Simulation summary

compound	space group	case	method	remark	result	experiment
ZrNb3C3	R3m	at 1.5 GPa	r2SCAN	doubtful: the average over energy may be far from the value at the Fermi level itself, and can even change the other way	electronic density of states near the Fermi level (within about 0.2 eV) 0.641 states/eV per atom	-
Ag2Ni3Ba	P6/mmm	-	HSE06	doubtful: a missing or small moment may come from starting with too little spin, or none	electronic density of states near the Fermi level (within about 0.2 eV) 0.407 states/eV per atom; G_VRH 37.09 GPa; Young's modulus E in the Hill approximation 96.93 GPa; elastic stiffness constant C11 123.4 GPa; elastic stiffness constant C12 60.97 GPa; elastic stiffness constant C13 54.33 GPa	-
Bi2Te3-type In2Te3	-	+1.2% axial strain in the [0001] direction	r2SCAN	-	electronic density of states near the Fermi level (within about 0.2 eV) 0.247 states/eV per atom	-
SrPd2SiAs	I4mm	-	MS1	-	electronic density of states near the Fermi level (within about 0.2 eV) 0.459 states/eV per atom	-
L12 Ni3Si	-	+2% axial strain in the [110] direction	AM05	-	electronic density of states near the Fermi level (within about 0.2 eV) 0.558 states/eV per atom; Fermi velocity averaged over the Fermi surface 1.510 10⁵ m/s	-
CrSi	P213	-	PBEsol	-	electronic density of states near the Fermi level (within about 0.2 eV) 1.048 states/eV per atom; G_VRH 135.4 GPa; Young's modulus E in the Hill approximation 337.6 GPa; elastic stiffness constant C11 408.1 GPa; elastic stiffness constant C12 128.9 GPa; elastic stiffness constant C44 132.7 GPa	Young's modulus = 269.78 GPa
Cu2Sb-type MnAlGe	P4/nmm	-1% uniaxial strain along [001]	r2SCAN	-	electronic density of states near the Fermi level (within about 0.2 eV) 0.327 states/eV per atom; spin polarisation in the vicinity of the Fermi level 45.55 %; maximum local spin moment 2.583 μ_B; E_strained − E_unstrained 1.071 meV/atom; uniaxial stress σ (positive in tension) -2.448 GPa	unstrained MnAlGe (P4/nmm): ordered moment = 1.4 μB (powder, for Mn, neutron diffraction)
ordered Ba0.5Sr0.5As	P-6m2	cell parameters taken from BaCaAs2	LDA	-	electronic density of states near the Fermi level (within about 0.2 eV) 0.133 states/eV per atom	-
La2BCl	R-3m	-	LDA (VWN)	-	electronic density of states near the Fermi level (within about 0.2 eV) 0.990 states/eV per atom; Fermi velocity averaged over the Fermi surface 1.598 10⁵ m/s	-
Nb4C2SeSTe2	Cm	(100) in-plane biaxial strain of +1.5%, no out-of-plane cell relaxation	vdW-DF-C09	-	electronic density of states near the Fermi level (within about 0.2 eV) 0.196 states/eV per atom	-
InN	P-6m2	-	r2SCAN	-	electronic density of states near the Fermi level (within about 0.2 eV) 0.099 states/eV per atom	-
Au3Ti	Pm-3m	-	LDA	-	electronic density of states near the Fermi level (within about 0.2 eV) 1.567 states/eV per atom; Fermi velocity averaged over the Fermi surface 2.079 10⁵ m/s; spin polarisation in the vicinity of the Fermi level 46.82 %; maximum local spin moment 1.027 μ_B	-